Calculated properties

Formula & Symmetry & System & Functional & Remark & Result & observed \\
\hline
CCuNb$_{2}$S$_{2}$ & P3m1 & - & r2SCAN & - & cell volume per atom 15 A^3/atom & - \\
Cs$_{2}$K$_{2}$P$_{2}$Zn & R$\bar{3}$m & biaxial ε$_{∥}$ = +0.75%, (11$\bar{2}$0) plane & PBEsol & without LO-TO splitting & top zone-centre optical mode 405 cm⁻¹ & - \\
Cu$_{2}$PbS$_{2}$Se & Imm2 & - & PET-MAD-S 1.6 (machine-learned potential) & - & polycrystalline shear modulus in the Voigt-Reuss-Hill approximation 15.09 GPa; E$_{VRH}$ 41.93 GPa; ν$_{VRH}$ 0.389; aggregate compressional wave velocity V$_{P}$ 3.728 km/s; S-wave velocity of the polycrystalline material 1.588 km/s; elastic-constant Debye temperature T$_{D}$ 190.5 K & - \\
BeHg$_{3}$S$_{2}$Te$_{2}$ & Cmm2 & - & PET-OMat-S (machine-learned potential) & - & cell volume per atom 28 A^3/atom & - \\
Br$_{4}$ClIIn$_{4}$Rb$_{2}$ & Cmmm & - & HSE06 & doubtful: the cell and its end members may not have kept one structure & excess enthalpy over a mechanical mixture of I4/mmm RbIn$_{2}$ClBr$_{2}$ and I4/mmm RbIn$_{2}$IBr$_{2}$ 6.733 meV per atom & - \\
Mg2Si & Fm-3m & +2% biaxial strain in the (001) plane & PET-MAD-S 1.6 (machine-learned potential) & - & energy difference ΔE with respect to the unstrained lattice 7.373 meV per atom; mean in-plane stress σ$_{∥}$ (positive = tensile) 2.684 GPa & - \\
NiTa & P4/nmm & - & MS-PBEl & - & DOS near E$_{F}$ (about ±0.2 eV) 0.543 states/eV per atom; mean magnitude of the group velocity on the Fermi surface 4.524 10⁵ m/s & - \\
Ni$_{2}$Si$_{2}$Zr & I4/mmm & biaxial ε$_{∥}$ = +2.4%, (001) plane & TM & - & DOS near E$_{F}$ (about ±0.2 eV) 0.528 states/eV per atom; energy difference ΔE with respect to the unstrained lattice 10.74 meV per atom; mean in-plane stress σ$_{∥}$ (positive = tensile) 5.491 GPa & - \\
Cu$_{2}$NiP$_{4}$PtSr$_{4}$ & Imm2 & (001) plane strained biaxially by +2%, remaining dimensions unchanged & HSE06 & - & energy difference ΔE with respect to the unstrained lattice 8.788 meV per atom; mean in-plane stress σ$_{∥}$ (positive = tensile) 3.240 GPa & - \\
Cr$_{2}$FeS$_{4}$ & C2/m & - & r2SCAN & - & lattice constant a 11.66 angstrom; unit-cell edge length b 3.167 angstrom; unit-cell parameter c 5.697 angstrom; density ρ 5.040 g/cm^3; average nearest-neighbor distance ⟨d$_{NN}$⟩ 2.239 angstrom; lattice angle β of the conventional cell 115.6 ° & a = 12.84, b = 3.44, c = 5.94 Å (X-ray diffraction, on the paper's own axes), density 4.09 g/cm³ (zolenskyite) \\
YMgAl4 & F-43m & - & HSE06 & - & ΔH$_{f}$ -0.3 eV per atom & - \\
Pt2Au3 & R-3m & -2% biaxial strain in the (0001) plane & optB86b-vdW & - & DOS near E$_{F}$ (about ±0.2 eV) 0.442 states/eV per atom & - \\
Al$_{4}$PdPt & P4/mmm & - & r2SCAN+rVV10 & - & cell volume per atom 17 A^3/atom & - \\
Al$_{2}$As$_{3}$PSr$_{3}$ & C2 & - & r2SCAN & - & calculated VBM–CBM gap 1.6 eV & - \\
AsGa$_{4}$NP$_{2}$ & Cm & - & r2SCAN & - & lattice constant a 12.30 angstrom; unit-cell edge length b 3.734 angstrom; unit-cell parameter c 6.463 angstrom; density ρ 4.888 g/cm^3; average nearest-neighbor distance ⟨d$_{NN}$⟩ 2.174 angstrom; lattice angle β of the conventional cell 100.5 ° & - \\
GaAl5SbAs5 & P3m1 & -3% biaxial strain in the (0001) plane & HSE06 & - & lowest zone-centre optic mode frequency (negative when imaginary) 39.42 cm⁻¹ & - \\